DFT results

A neutral antimony antisite on the phosphorus site in Al3InPAs2Sb (Amm2) (32-site supercell, all Δμ = 0 relative to the elemental phases) was studied in GGA-PBEsol, where its formation enthalpy equals 1.12 eV. Within GGA-PBEsol, the (101) face of nickel(II) sulfide (NiS) (P4_2/mmc) (14.2 Å thick film) is found to have a calculated band gap of 0.00 eV. Experimentally, bulk NiS (hexagonal NiAs-type, low-temperature phase, P63/mmc) has a band gap of 0.15 eV (single crystal, optical reflectivity). Hf2ZrCN2 (Pm) was studied in r²SCAN (remark: doubtful: it includes the strain energy of another functional's geometry), where its mixing energy relative to Hf2ZrN3 and Hf2ZrC3 in the P2/m structure equals -45.19 meV/atom. Silicon at the aluminum position (site 4 of 4) in TiTaAl4 (Amm2) (site fraction 1/24) was studied in GGA-PBEsol, where its density of electronic states g(E) within roughly 0.4 eV on either side of the Fermi level equals 0.451 states/eV per atom. Within DFT-LDA, the ordered InAs0.6Sb0.4 (100) surface (Imm2) (6.8 Å thick film) (remark: doubtful: it includes the strain energy of another functional's geometry) is found to have a γ_surf of 0.61 J/m². Within PET-OMAD-S (machine-learned potential), the TiTaSi2 (11-20) surface (P-6m2) (7.3 Å thick film) is found to have a γ_surf of 1.97 J/m². Zr (Fm-3m) was studied in r2SCAN+rVV10, where its density of electronic states g(E) within roughly 0.4 eV on either side of the Fermi level equals 1.322 states/eV per atom, its polarization-averaged intraband plasma energy equals 6.898 eV and its directionally averaged resistivity–mean free path product equals 5.888 10⁻¹⁶ Ω m². A neutral sulfur vacancy defect in niobium disulfide (NbS2) (P6_3/mmc) (supercell of 24 atoms) was studied in PBE+D3(BJ) (remark: doubtful), where its density of electronic states g(E) within roughly 0.4 eV on either side of the Fermi level equals 0.558 states/eV per atom. D022 vanadium trialuminide (I4/mmm) was studied in AM05, where its density of electronic states g(E) within roughly 0.4 eV on either side of the Fermi level equals 0.305 states/eV per atom. vacancy-ordered double perovskite cesium tin(IV) iodide was studied in PBEsol+D3(BJ) (remark: doubtful: the run may have ended in a false, metastable or unconverged electronic or spin state), where its polycrystalline shear modulus in the Voigt-Reuss-Hill approximation equals 7.55 GPa, its E_Hill equals 20.50 GPa, its elastic constant C11 equals 26.97 GPa, its elastic constant C12 equals 22.53 GPa and its ν_H equals 0.358. the ordered Ga0.5Al0.5N (11-20) surface (P3m1) (7.9 Å thick film) was studied in revPBE, where its calculated band gap equals 2.30 eV. A (001) thin film of Co3Pd2 (around 8 Å thick, {210} surface in the parent cubic setting, substitutional Ag on the outermost Pd sites) was studied in GGA-PBEsol, where its workfunction equals 4.29 eV. Within GGA-PBEsol, a neutral oxygen vacancy defect (site 4 of 6) in La3YO6 (P3m1) (supercell of 30 atoms) is found to have a calculated maximum gap around the Fermi energy of 2.891 eV and a calculated occupied-unoccupied gap of 0.764 eV. Mg3Zn3Al4N8 (C2) was studied in PBE+D3 (remark: doubtful: it includes the strain energy of another functional's geometry), where its mixing energy relative to Mg3Al2N4 and Zn3Al2N4 in the C2/c structure equals 21.61 meV/atom. The (010) face of cadmium metavanadate (CdV2O6) (C2/m) (3.6 Å thick film) was studied in SCAN, where its conduction band minimum below the vacuum level equals 4.76 eV. Within GGA-PBEsol, a neutral indium vacancy defect in ScInAl2O6 (R3) (supercell of 40 atoms) is found to have a mean outward relaxation of the nearest neighbours around the defect of 0.131 Å and a maximum atomic displacement in the host lattice of 0.180 Å. Within GGA-PBE, aluminum at the tin position in ζ′-Au5Sn (site fraction 1/4) is found to have a density of electronic states g(E) within roughly 0.4 eV on either side of the Fermi level of 0.304 states/eV per atom. Within r2SCAN+D3(BJ), a neutral selenium vacancy defect (next to 3 Ge) in ordered Sn0.5Ge0.5Se2 (P-3m1) (supercell of 24 atoms) is found to have a density of electronic states g(E) within roughly 0.4 eV on either side of the Fermi level of 0.215 states/eV per atom. Within optB86b-vdW, oxygen at the nitrogen position in tungsten mononitride (WN) (P3m1) (+1.2% (0001) epitaxial strain, dopant fraction 1/18) (remark: doubtful: it includes the strain energy of another functional's geometry) is found to have a substitution energy of -0.45 eV. Within GGA-PBE, Ca2Mg4AsN3 (Cm) is found to have a bulk modulus of 77 GPa. A neutral sulfur antisite on the selenium site in PbCdSSe (R3m) (supercell of 28 atoms) was studied in optB88-vdW, where its calculated maximum gap around the Fermi energy equals 0.822 eV and its calculated occupied-unoccupied gap equals 0.822 eV. A two-dimensional structure of tetragonal tin monoxide (N = 3 layers) was studied in PBE+D3(BJ), where its energy of cleavage equals 0.58 J/m². Within r2SCAN+D3(BJ), a sheet of gamma-GaSe (R3m) (2 layers) is found to have an average nearest-neighbor distance of 2.446 Å, an out-of-plane distance between the outermost atoms of 12.80 Å and an average interlayer distance d of 8.049 Å. The (001) surface of FeB (Pnma) (4.0 Å film) was studied in GGA-PBEsol, where its density of electronic states g(E) within roughly 0.2 eV on either side of the Fermi level equals 0.412 states/eV per atom, its near-E_F spin polarization equals -34.08 % and its maximum local spin moment equals 2.309 Bohr magnetons.